Compound & Space group & Case & Method & Remark & Result & measured \\
\hline
chalcopyrite SnCdP$_{2}$ & - & Ag at the Cd position, 1 in 8 & DFT-LDA & - & computed width of the largest electronic gap close to E$_{F}$ 0.431 eV; computed HOMO-LUMO energy gap ΔE$_{HL}$ 0.000 eV & undoped SnCdP2 (I-42d): band gap 1.17 eV \\
orthorhombic MgSiN$_{2}$ & Pna2$_{1}$ & Re at the Mg position, 25% Re & r²SCAN & - & computed width of the largest electronic gap close to E$_{F}$ 1.731 eV; computed HOMO-LUMO energy gap ΔE$_{HL}$ 0.334 eV & undoped MgSiN2 (Pna21): band gap 5.6 eV (X-ray emission and absorption) \\
orthorhombic GaBP$_{2}$ & Pmc2$_{1}$ & - & DSH & - & computed width of the largest electronic gap close to E$_{F}$ 1.020 eV; computed HOMO-LUMO energy gap ΔE$_{HL}$ 1.020 eV & - \\
monoclinic SnCdO$_{2}$ & Pm & - & r2SCAN0 & - & computed width of the largest electronic gap close to E$_{F}$ 1.816 eV; computed HOMO-LUMO energy gap ΔE$_{HL}$ 1.816 eV & - \\
tetragonal Li$_{8}$N$_{2}$Te & I4$_{1}$md & As at the N position, 1 in 8 & HSEsol & - & computed width of the largest electronic gap close to E$_{F}$ 2.843 eV; computed HOMO-LUMO energy gap ΔE$_{HL}$ 2.843 eV & - \\
α-quartz SiO$_{2}$ & - & Fe at the Si position, 1 in 9 & HSE06+SOC & - & computed width of the largest electronic gap close to E$_{F}$ 2.399 eV; computed HOMO-LUMO energy gap ΔE$_{HL}$ 2.131 eV; total spin magnetic moment of the cell 3.998 Bohr magnetons; largest local magnetic moment (spin contribution) 3.437 Bohr magnetons; maximum absolute site-resolved orbital moment m$_{orb}$ 0.007 Bohr magnetons & undoped SiO2 (quartz, P3121): band gap 9.0 eV (approximate) \\
Ba2CaS3 & P-3m1 & As substituting for S (next to 3 Ba and 3 Ca), 1 in 12 & B3LYP & doubtful & computed width of the largest electronic gap close to E$_{F}$ 1.372 eV & - \\
half-Heusler ZrPdGe & F-43m & Pt substituting for Pd, 1 in 16 & LAK & - & computed width of the largest electronic gap close to E$_{F}$ 0.843 eV; computed HOMO-LUMO energy gap ΔE$_{HL}$ 0.843 eV & - \\
orthorhombic GeCu$_{2}$O$_{4}$ & Fddd & Ta at the Ge position, 1 in 4 & GGA-PBEsol & not the ground state; doubtful & computed width of the largest electronic gap close to E$_{F}$ 0.333 eV & - \\
cubic NaKRbSb & F-43m & P at the Sb position, 1 in 8 & HSE & - & computed width of the largest electronic gap close to E$_{F}$ 1.356 eV; computed HOMO-LUMO energy gap ΔE$_{HL}$ 1.356 eV & - \\
tetragonal WCaO$_{4}$ & - & Y at the Ca position, 25% Y & HSE12 & - & computed width of the largest electronic gap close to E$_{F}$ 4.298 eV; computed HOMO-LUMO energy gap ΔE$_{HL}$ 0.355 eV; total spin magnetic moment of the cell 1 Bohr magnetons; largest local magnetic moment (spin contribution) 0.699 Bohr magnetons & - \\
orthorhombic Sb$_{2}$S$_{3}$ & - & - & DD-r2SCANH & - & computed width of the largest electronic gap close to E$_{F}$ 1.812 eV; computed HOMO-LUMO energy gap ΔE$_{HL}$ 1.812 eV & band gap 1.78 eV (298 K, direct) \\